Within r²SCAN, BaZnOS (barium zinc oxysulfide) (Cmcm) is found to have an O p character of the valence band edge of 27 %. SrBiO2I (Cmcm) was studied in GGA-PBE, where its mass per unit volume equals 6.29 g/cm^3, its decomposition energy (negative if stable) equals -115 meV atom⁻¹ and its atomisation energy per atom equals 4.17 eV atom⁻¹. RbVF3 (P63/mmc) was studied in HSE, where its calculated bandgap energy equals 3.5 eV. MnCoB (Fmmm) was studied in GGA-PBE, where its net spin moment equals 0.8 Bohr magnetons per atom. Within r²SCAN, SrAg2SiS4 (I-42m) is found to have an E_form of -1.0 eV atom⁻¹. PtBe2 (Pnma) was studied in r²SCAN, where its E_form equals -0.6 eV atom⁻¹. Within HSE06+D3, RbSnF3 (R3m) is found to have a calculated lowest direct bandgap of 4.58 eV, a mass per unit volume of 4.13 g/cm^3 and a decomposition energy (negative if stable) of 89 meV atom⁻¹. Within HSE, La2CdThO6 (R-3m) is found to have a net spin moment of 0.0 Bohr magnetons per atom. Fe8NiRh (P1) was studied in r²SCAN, where its net spin moment equals 2.4 Bohr magnetons per atom. Within r²SCAN+rVV10, Sb2O(SO4)2 (C2) is found to have a V/N of 16 Å³/atom. In the lab, Sb2O(SO4)2 (P41212) shows a volume of 14.23 Å³/atom (diffraction). Within r²SCAN, VWC2 (P63/mmc) is found to have an E_form of -0.4 eV atom⁻¹. YTaN3 (Pbam) was studied in HSE, where its calculated lowest direct bandgap equals 1.80 eV. NaLiF2 (Fd-3m) was studied in an optimally tuned hybrid (PBE-based), where its calculated optimally tuned hybrid-functional separation between the lowest direct gap and the fundamental gap equals 0.00 eV, its short-range HFX fraction α_SR (tuned) equals 47.9 % and its mean-square spread of the Wannier orbital chosen for optimal tuning equals 0.58 Å². NaCa2IO6 (P21/c) was studied in r²SCAN, where its net spin moment equals 0.0 Bohr magnetons per atom. Within r²SCAN, Pd5CdSb (P4/mmm) is found to have a net spin moment of 0.0 Bohr magnetons per atom. Within r²SCAN+D4, ZnGe2I6 (Pm) is found to have a net spin moment of 0.0 Bohr magnetons per atom.